DFT results

Calculations on Ba1 Mn1 P1 Zn1 [P4/nmm, #129] with r2SCAN+rVV10 yield a theoretical band gap of 0.00 eV.
With HSE06 hybrid DFT, we obtain for Ca2 Lu1 O6 Sb1 [R-3, #148] a theoretical band gap of 5.59 eV.
With GW (G₀W₀@HSE06), we obtain for titanium triselenide [P2_1/m, #11] a theoretical band gap of 0.73 eV.
With HSE06 hybrid DFT, we obtain for Ag1 In1 Np1 S4 [Imma, #74] a theoretical band gap of 1.98 eV.
With HSE06 hybrid DFT, we obtain for Ca1 O6 Sr2 Te1 [R-3, #148] a theoretical band gap of 5.39 eV. Measurements on Ca1 O6 Sr2 Te1 (monoclinic double perovskite, P21/c) find a band gap of 3.75 eV (ceramic, UV-vis diffuse reflectance).
Calculations on Tl3Sm3HfS8 [R-3m] with HSE06 hybrid DFT (remark: 4f levels left out) yield a theoretical band gap of 1.67 eV.
Calculations on C4 F2 Li1 N4 P1 [Pbcm, #57] with r2SCAN meta-GGA yield a theoretical band gap of 6.29 eV.
With r2SCAN+rVV10, we obtain for RbNiUSe3 [Cmcm] a theoretical band gap of 0.00 eV.
Calculations on C2H8I3NSn [Pna2_1, #33] with HSE06 hybrid DFT yield a theoretical band gap of 3.25 eV.
With HSE06 hybrid DFT, we obtain for SrHf4S8 [C2/m] a theoretical band gap of 0.00 eV.
Calculations on Ca2TaMoO6 [C2/m] with HSE06 hybrid DFT yield a theoretical band gap of 2.40 eV.
Calculations on Ga7 Ni5 Y1 [Imm2, #44] with r2SCAN meta-GGA yield a theoretical band gap of 0.00 eV.